Formula & Space group & System & Method & Remark & Result & experiment \\
\hline
NiCo$_3$Rh$_2$(11-20) surface & P3m1, #156 & film 5.1 angstroms in thickness & vdW-DF-cx & - & magnetization M 1.2 μB per atom & - \\
AuLaSi & P6$_3$mc, #186 & neutral gold-on-silicon antisite, 24 atoms/cell & HISS & - & density of states N(E) averaged over approximately E$_F$ ± 0.4 eV 0.401 states/eV per atom & - \\
Cu2SiS3 & Cmc21 & Fe substituting for Si, 1 in 6 & TPSSh & - & computed maximum bandgap in the neighbourhood of the Fermi energy 0.641 eV; total spin moment m$_s$ of the cell 4 Bohr magnetons; max. atomic spin moment m$_s$ 3.418 Bohr magnetons & undoped Cu2SiS3 (phase not stated): band gap 2.56 eV \\
ordered InSe$_{0.75}$S$_{0.25}$ & Imm2, #44 & neutral indium self-interstitial, 32 atoms/cell & r²SCAN+D3(BJ) & doubtful: the cells may differ in a second way, such as a distortion that only some of them made, so their differences needn't come from the stated change & largest displacement of a host atom 1.229 angstrom & - \\
AuRu$_2$Y$_3$(110) surface & P4/mmm, #123 & film 12.0 angstroms in thickness & DFT-r2SCAN & doubtful & density of states N(E) averaged over approximately E$_F$ ± 0.2 eV 0.640 states/eV per atom & - \\
V2IrC & P63/mmc & (11-20) surface, 5.6 Å film & vdW-DF-C09 & - & density of states N(E) averaged over approximately E$_F$ ± 0.2 eV 0.954 states/eV per atom & - \\
HfY$_4$N$_5$ & I4/m, #87 & phosphorus incorporated on the nitrogen sublattice (next to 2 Hf and 4 Y), 1 in every 15 substituted & DFT-r2SCAN & - & density of states N(E) averaged over approximately E$_F$ ± 0.4 eV 0.141 states/eV per atom & - \\
AsSe$_2$ & C2/m, #12 & two-dimensional (2D) nanosheet, 5-layer-thick film & HSE06+D3 & - & computed lowest direct bandgap 1.710 eV & - \\
NiRhCa$_2$Ge$_2$ & P-4m2, #115 & silver incorporated on the rhodium sublattice, 1 in every 4 substituted & DFT-PBEsol & - & density of states N(E) averaged over approximately E$_F$ ± 0.4 eV 0.711 states/eV per atom & - \\
Ga$_8$Te$_3$Se$_3$S$_2$ & Cm, #8 & neutral gallium vacancy (site 5 of 8), 32 atoms/cell & TASK & doubtful & total spin moment m$_s$ of the cell 0.307 Bohr magnetons; max. atomic spin moment m$_s$ 0.072 Bohr magnetons & - \\
FeLa$_2$NaO$_6$ & R-3, #148 & neutral hydrogen interstitial defect, 30 atoms/cell & GAM & - & total spin moment m$_s$ of the cell 8.001 Bohr magnetons; max. atomic spin moment m$_s$ 2.500 Bohr magnetons & - \\
RhRu(0001) surface & P-3m1, #164 & film 17.1 angstroms in thickness & DFT-r2SCAN & - & density of states N(E) averaged over approximately E$_F$ ± 0.2 eV 1.035 states/eV per atom & - \\
Ni$_4$Rh(100) surface & I4/m, #87 & film 8.4 angstroms in thickness & DFT-HSE06 & doubtful: the cells may be in different spin or electronic states, so their differences needn't come from the stated change & vacuum work function 4.5 eV & - \\
VPbO$_3$Cl & Pnma, #62 & neutral lead self-interstitial, 48 atoms/cell & DFT-r2SCAN & - & total spin moment m$_s$ of the cell 2 Bohr magnetons; max. atomic spin moment m$_s$ 0.726 Bohr magnetons & - \\
Ag3Br2Cl2 & P-1 & S substituting for Br, 1 in 10 & DFT-PBEsol & - & energy of substitution 1.3 eV & - \\
Cu$_2$YLaO$_4$(11-20) surface & P-3m1, #164 & film 7.3 angstroms in thickness & HISS+SOC & - & computed lowest direct bandgap 3.938 eV & - \\
Al$_2$Ga$_5$InAs$_8$ & C2, #5 & - & PET-OMat-S (machine-learned potential) & - & Voigt–Reuss–Hill shear modulus 36.05 GPa; Young's modulus (Voigt–Reuss–Hill average) 89.89 GPa; highest zone-center phonon frequency of the computed cell 336.5 cm-1; ΔH$_{mix}$ relative to In$_3$AlAs$_4$ (I-42m) and Ga$_3$AlAs$_4$ (I-42m) 6.899 meV/atom; ν$_{VRH}$ 0.247; hardness (Vickers, empirical estimate) 5.444 GPa & - \\
SnCo$_8$(100) surface & I4/mmm, #139 & film 11.3 angstroms in thickness & r²SCAN+rVV10 & - & computed VBM–CBM gap 0.0 eV & - \\
fergusonite LaNbO4 & C2/c & Lu substituting for La, 1 in 4 & DSH & doubtful: the cells may differ in a second way, such as a distortion that only some of them made, so their differences needn't come from the stated change & computed maximum bandgap in the neighbourhood of the Fermi energy 6.646 eV; computed electronic gap between occupied and empty levels 6.646 eV & undoped LaNbO4 (monoclinic fergusonite, C2/c): band gap 4.35 eV (powder, UV-vis diffuse reflectance) \\
chalcopyrite GaCuSe$_2$ & - & tantalum incorporated on the gallium sublattice, 1 in every 10 substituted & DFT-r2SCAN & - & total spin moment m$_s$ of the cell 2 Bohr magnetons; max. atomic spin moment m$_s$ 1.109 Bohr magnetons & - \\
CoMoTaTi & F-43m, #216 & - & DFT-r2SCAN & - & mean atomic volume 15 Å³/atom & - \\
Cu2SnBi & P-3m1 & - & r²SCAN-L & - & density of states N(E) averaged over approximately E$_F$ ± 0.2 eV 0.402 states/eV per atom & - \\
B11 AuTi & P4/nmm, #129 & platinum incorporated on the gold sublattice, 1 in every 16 substituted & PET-MAD-S 1.6 (machine-learned potential) & - & energy of substitution -0.8 eV & - \\
Al$_2$GaIn$_5$As$_8$ & Pm, #6 & - & DFT-r2SCAN & - & lattice parameter a 6.882 angstrom; b lattice parameter 4.188 angstrom; cell parameter along the c axis 14.56 angstrom & - \\